Computed values

Crystal, Space group, Case, Theory, Remark, Result, experimental value
Cd2SeTe, #160, -, GGA-PBEsol, -, theoretical E_g^dir 0.151 eV, -
Ba2LaTaO6, #12, +2% equibiaxial strain in (001), PET-OMAD-S (machine-learned potential), -, average volume per atom 16.4 A^3/atom, -
cubic Laves phase CaPd2, -, external pressure of 4 GPa, revTPSS, -, average volume per atom 17.9 A^3/atom, -
B1 lithium chloride, -, "+2.4% equibiaxial strain in (110), other strain components zero", GGA-PBEsol, without LO-TO splitting, highest Γ-point phonon frequency 187 cm⁻¹, "LiCl (Fm-3m): highest zone-centre phonon 201 cm⁻¹ (film, far-infrared transmission)"
SnSiO4, #173, -, mBJ, -, m_h* (harmonic average over directions) 4.133 m0, -
Ta6CAsN4, #6, -, MACE-MPA-0 (machine-learned potential), -, average volume per atom 12.8 A^3/atom, -
Pb2TiSnO6, I4mm, -2% uniaxial strain along [100], GGA-PBEsol, -, theoretical E_g^dir 2.563 eV, -
HfSi4C5, #156, -, GGA-PBEsol, -, heat of formation -0.14 eV atom⁻¹, -
AlCo, #166, -, GGA-PBEsol, -, density 5.968 g/cc; average nearest-neighbor distance 2.465 Å; lattice parameter along the a axis 2.683 Å; unit-cell parameter c 11.51 Å; average of the 12 shortest interatomic distances from the Co site 2.574 Å, "AlCo (B2, Pm-3m): density 6.14 g/cm³ (from lattice parameters)"
bcc titanium, -, -, DFT-LDA, -, density 5.010 g/cc; lattice parameter along the a axis 3.166 Å, "density 4.4 g/cm³ (β, bcc, high-temperature phase), a = 3.307 Å (β (bcc), above 900 °C)"
BaSb2Te4, -, "sheet, on the lattice of PbSb2Te4", GGA-PBEsol, -, average nearest-neighbor distance 3.097 Å; thickness between the outermost atoms 11.79 Å; average of the 6 shortest interatomic distances from the Ba site 3.385 Å, -
Li8SrCdB4O12, #10, -, MACE-MPA-0 (machine-learned potential), -, bulk modulus B_0 73 GPa, -
In2PSb, #156, -, r²SCAN, -, DOS near E_F (about ±0.2 eV) 0.035 states/eV per atom, -
NdGaGe, #187, -, GGA-PBEsol, not the ground state, net magnetic moment μ 1.29 Bohr magnetons per atom, -
GaB5N5As, #156, -, rev-vdW-DF2, -, average volume per atom 9.5 A^3/atom, -
Ag2Bi, #166, -, GGA-PBEsol, -, heat of formation 0.16 eV atom⁻¹, -
CaGeCl4, #129, -, DFT-LDA, -, theoretical E_g^dir 3.101 eV, -
PdO8ICl, #146, lattice fixed to that of NiO8ICl, HSE, -, theoretical band gap 0.00 eV, -
Ga8Te2Se5S, P3m1, -1.5% uniaxial strain along [11-20], PBE+D3(BJ), -, average transverse strain 0.334 %, -
FeCoNi, #156, -, MACE-MPA-0 (machine-learned potential), -, lowest zone-center optical phonon frequency (negative if imaginary) 94.50 cm⁻¹, -
sodium metaniobate (NaNbO3), #160, -, SevenNet-0 (machine-learned potential), -, average volume per atom 13.1 A^3/atom, NaNbO3 (Pbcm): volume 11.88 Å³/atom (diffraction)
InGa4As5, I-4m2, -, r²SCAN, -, heat of formation -0.43 eV atom⁻¹, -
Ta3SbN4O4, Cm, -, GGA-PBEsol, doubtful, conduction-band effective mass 0.94 m0, -
BaCaZr2O6, #38, -, GGA-PBE, -, heat of formation -3.25 eV atom⁻¹, -
LaYCu2Sb4, #99, +1.2% equibiaxial strain in (110), GGA-PBEsol, -, average volume per atom 23.4 A^3/atom, -
Cu3Au-type ZnPt3, -, -, GGA-PBE, -, DOS near E_F (about ±0.4 eV) 0.802 states/eV per atom, -
Tl3AsSe2S, #8, "uniaxial ε_[001] = +1.6%, ε_⊥ = 0", PBE0@PBE, -, theoretical band gap 2.19 eV, -
LiFeS2O8, #12, +0.75% equibiaxial strain in (100), GGA-PBEsol, -, "maximum local spin moment 3.789 Bohr magnetons; E_strain 0.318 meV/atom; average in-plane normal stress (+ tensile, − compressive) 0.606 GPa", "unstrained LiFeS2O8 (P21/c): ordered moment 4.33 μB (for Fe, 1.85 K, neutron powder diffraction)"
CuAlAsBr, #24, -1.6% equibiaxial strain in (001), GGA-PBE, -, maximum distance from Al to its first-shell neighbors 2.529 Å; strain component in the direction normal to (001) 1.246 %, -
InGa3O6, #8, external pressure of 3 GPa, GGA-PBEsol, -, conduction-band effective mass 0.21 m0, -
Pt4As7Sb, #146, -, r²SCAN, -, theoretical band gap 0.17 eV, -
MoSSe, P3m1, +1% biaxial strain in the (0001) plane, PET-OMat-S+D3(BJ) (machine-learned potential), -, average volume per atom 18.8 A^3/atom, -